First-principles data

Calculations on CdZnSSe in P3m1 with RPBE yield a theoretical band gap E$_{g}$ of 0.72 eV. In the lab, Cd0.5Zn0.5S0.5Se0.5 (wurtzite, P63mc) shows a band gap of 2.43 eV (film, 300 K, optical transmission).